1. CuIn2PSe2 [I-4m2]: r²SCAN+rVV10 shear modulus of elasticity 26 GPa, tensile modulus 69 GPa
2. Hf6O [R-3, No. 148]: r2SCAN shear modulus of elasticity 78 GPa, tensile modulus 197 GPa
3. N31Ti24 [Cmmm, No. 65]: r2SCAN surface energy weighted by Wulff facet area fractions 0.28 J/m², fraction of the Wulff shape covered by the predominant {hkl} family 84 %, equilibrium crystal shape (ECS) flatness 9.52, equilibrium crystal shape (ECS) elongation 1.21, sphericity of the Wulff shape 0.42
4. Pd6PtAu2Cd9 [Cmmm], (313) surface: RPBE ΔE_H (RPBE) -0.13 eV, ΔE_S (RPBE) -0.68 eV, RPBE adsorption energy of H relative to that of S 0.54 eV
5. Li3N2Y [P-3m1, No. 164]: r2SCAN compression modulus 115 GPa
6. bismuth sulfoiodide [P-3m1, No. 164]: HSE06 computed smallest valence-to-conduction band separation at the same k-point 2.07 eV [lab value: BiSI (Pnma): smallest direct gap = 1.63 eV (room-temperature photoluminescence peak)]
7. Al2CaMgS3Te2 [P3m1, No. 156], substitutional Be on the Al site (BeAl): the study of a defect (r²SCAN+rVV10, along one configuration coordinate) acceptor-related photoluminescence bandwidth (room temperature) 0.35 eV, defect electron-phonon coupling strength (Huang-Rhys S) 7.9
8. C2O7S [C2, No. 5], (11-2) slab: r²SCAN+rVV10 surface formation energy 0.13 J/m²
9. spinel zinc ferrite [Fd-3m, No. 227]: HSE06 E_form -1.70 eV per atom [lab value: formation enthalpy = -1179 kJ/mol (298 K)]
10. NaCu3Ti4O12 [Im-3], (110) surface, slab: large: r2SCAN oxygen adsorption energy calculated with the r²SCAN functional 2.52 eV, r²SCAN adsorption energy of OOH 3.88 eV, E_ads(O) − E_ads(OOH) (r²SCAN) -1.35 eV
11. AlB4HfTa2 [P6_3/mmc, No. 194]: r2SCAN net spin moment 0.00 Bohr magnetons per atom
12. HLiO4Te [Pc, No. 7]: r²SCAN+rVV10 E_form -1.38 eV per atom
13. AsGa2O8V [P3_221, No. 154]: r²SCAN+rVV10 shear modulus of elasticity 19 GPa, tensile modulus 47 GPa
14. alumina [R-3, No. 148]: r2SCAN compression modulus 236 GPa [lab value: Al2O3 (corundum, R-3c): bulk modulus = 253 GPa (isothermal, ruby, powder XRD)]
15. Pt14ZnGe [R3m], (0001) surface: r2SCAN surface formation energy 1.40 J/m²
16. CMo2OS [Cmcm, No. 63]: r2SCAN crystal density 6.09 g/cc, energy relative to competing phases 628 meV atom⁻¹, cohesive energy E_c 5.28 eV per atom, DOS at E_F 0.66 per eV per atom